First-principles data

We ran WC on β-Mg3As2 in P-3m1 and found that its volume is 21.1 Å³/atom. When Mg3As2 (Pn-3m) is measured, the volume is 22.70 Å³/atom (diffraction).